{"formula": "WO3", "sg": "Pm-3m, cubic", "case": "+1.5% equibiaxial strain in (110)", "xc": "rVV10", "remark": "doubtful", "reciprocal of the direction-averaged inverse hole effective mass [m_0]": 1.782}
{"formula": "AuO2", "sg": "Cmcm, orthorhombic", "case": "+1.5% equibiaxial strain in (001)", "xc": "PBE+D3(BJ)", "remark": "doubtful", "lattice parameter a [Å]": 3.129, "lattice parameter b [Å]": 10.76, "unit-cell parameter c [Å]": 4.943, "avg. NN distance rNN [Å]": 2.028, "shortest bond length from Au to its first coordination sphere [Å]": 2.027, "longest Au bond length in the first coordination shell [Å]": 2.031}
{"formula": "2H-WSSe", "sg": "P63mc, hexagonal", "lab value": "WSSe (alloy, P63/mmc): optical gap = 1.77 eV (1 layer, micro-photoluminescence peak)", "xc": "PBE0@PBE", "computed smallest valence-to-conduction band gap at the same k-point [eV]": 2.914}
{"formula": "TiCo6Si6", "sg": "P6/mmm, hexagonal", "xc": "SevenNet-l3i5 (machine-learned potential)", "lowest Γ-point phonon frequency excluding acoustic modes (imaginary reported as negative) [cm⁻¹]": 24.11}
{"formula": "MgZnO2", "sg": "I41/amd", "case": "+1% uniaxial strain along [100]", "lab value": "MgZnO2 (alloy, P63mc): band gap = 4.5 eV (film)", "xc": "HSE06@PBE", "computed smallest valence-to-conduction band gap at the same k-point [eV]": 4.740}
{"formula": "Ti2N2O", "sg": "Cmc21", "case": "-1.5% biaxial strain in the (010) plane", "xc": "SevenNet-l3i5 (machine-learned potential)", "strain energy [meV per atom]": 2.612, "average in-plane stress (tensile positive) [GPa]": -1.557}
{"formula": "SrCa2F6", "sg": "P-3m1, trigonal", "case": "-3.6% equibiaxial strain in (0001)", "xc": "PBEsol", "remark": "without LO-TO splitting", "highest Γ-point phonon frequency [cm⁻¹]": 392}
{"formula": "K2TaNbO6", "sg": "Pmm2, orthorhombic", "xc": "PBE", "formation energy per atom [eV per atom]": -2.62}